DFT results

| Formula | Space group | System | Functional | Result | experiment |
|---|---|---|---|---|---|
| SiO₂ (silicon dioxide) | P2₁/c, #14 | (001) biaxial strain, ε = -2.4% | r²SCAN | cell length a 8.338 angstrom; length of lattice vector b 4.881 angstrom; lattice parameter c 9.726 angstrom; density ρ 2.408 g/cm³; nearest-neighbor distance averaged over all atoms 1.611 angstrom; shortest Si–X distance (X in the first shell) 1.610 angstrom | unstrained SiO2 (hexagonal quartz-like): density = 2.65 g/cm³ |
| CsBr₂ | C2/m, #12 | - | PBEsol | cell length a 6.882 angstrom; length of lattice vector b 6.881 angstrom; lattice parameter c 11.42 angstrom; density ρ 3.769 g/cm³; nearest-neighbor distance averaged over all atoms 2.978 angstrom; conventional unit-cell parameter β 107.5 deg | - |
| In₄N₃P | Pm, #6 | - | r²SCAN | cell length a 6.012 angstrom; length of lattice vector b 3.680 angstrom; lattice parameter c 6.435 angstrom; density ρ 6.209 g/cm³; nearest-neighbor distance averaged over all atoms 2.209 angstrom; conventional unit-cell parameter β 90.49 deg | - |
| Ruddlesden–Popper Sr3Ti2O7 | I4/mmm | +0.8% biaxial strain in the (001) plane | r²SCAN | cell length a 3.933 angstrom; lattice parameter c 20.24 angstrom; density ρ 4.992 g/cm³; nearest-neighbor distance averaged over all atoms 2.111 angstrom; shortest Ti–X distance (X in the first shell) 1.942 angstrom; maximum distance from Ti to its first-shell neighbors 1.976 angstrom | unstrained Sr3Ti2O7 (I4/mmm): a = 3.899, c = 20.315 Å (295 K, powder XRD) |
| KAuH₃ | I4/mmm, #139 | - | HSE06 | cell length a 5.960 angstrom; lattice parameter c 8.569 angstrom; density ρ 5.218 g/cm³; nearest-neighbor distance averaged over all atoms 1.924 angstrom; average distance d_avg from Au to the 2 nearest atoms 1.652 angstrom | - |
| CoSb2-type iridium pernitride | - | uniaxial strain ∥ [010]: +1.2% | HSE06 | cell length a 4.794 angstrom; length of lattice vector b 4.930 angstrom; lattice parameter c 4.835 angstrom; density ρ 13.45 g/cm³; nearest-neighbor distance averaged over all atoms 1.622 angstrom; shortest Ir–X distance (X in the first shell) 2.030 angstrom | - |
| NaIn₂I₃ | Immm, #71 | (010) biaxial strain, ε = -4.5% | r²SCAN | cell length a 4.510 angstrom; length of lattice vector b 6.943 angstrom; lattice parameter c 14.09 angstrom; density ρ 4.767 g/cm³; nearest-neighbor distance averaged over all atoms 3.188 angstrom; shortest Na–X distance (X in the first shell) 3.087 angstrom | - |
| Mg₂Cd₂STe₃ | Cm, #8 | - | r²SCAN | cell length a 14.86 angstrom; length of lattice vector b 4.466 angstrom; lattice parameter c 7.734 angstrom; density ρ 4.528 g/cm³; nearest-neighbor distance averaged over all atoms 2.661 angstrom; conventional unit-cell parameter β 100.4 deg | - |
| SnGe3S4 | Pm | -2.4% biaxial strain in the (001) plane | r2SCAN+rVV10 | cell length a 4.325 angstrom; length of lattice vector b 3.605 angstrom; lattice parameter c 10.84 angstrom; density ρ 4.565 g/cm³; nearest-neighbor distance averaged over all atoms 2.441 angstrom; shortest Sn–X distance (X in the first shell) 2.592 angstrom | - |
| TlNbOBr₄ | C2, #5 | - | r2SCAN+rVV10 | cell length a 13.07 angstrom; length of lattice vector b 3.971 angstrom; lattice parameter c 7.656 angstrom; density ρ 5.553 g/cm³; nearest-neighbor distance averaged over all atoms 2.439 angstrom; conventional unit-cell parameter β 107.6 deg | a = 13.049, b = 4.027, c = 7.706 Å (crystal structure determination, on the paper's own axes) |
| ZrNi5 | Cmmm | +0.8% uniaxial strain along [010] | r²SCAN | cell length a 3.654 angstrom; length of lattice vector b 10.80 angstrom; lattice parameter c 3.666 angstrom; density ρ 8.832 g/cm³; nearest-neighbor distance averaged over all atoms 2.493 angstrom; shortest Zr–X distance (X in the first shell) 2.588 angstrom | - |
| Bi₂OSe₂ | Cmc2₁, #36 | - | r²SCAN | cell length a 4.018 angstrom; length of lattice vector b 15.82 angstrom; lattice parameter c 7.905 angstrom; density ρ 7.823 g/cm³; nearest-neighbor distance averaged over all atoms 2.479 angstrom; ⟨d_NN⟩ for Bi 2.260 angstrom | - |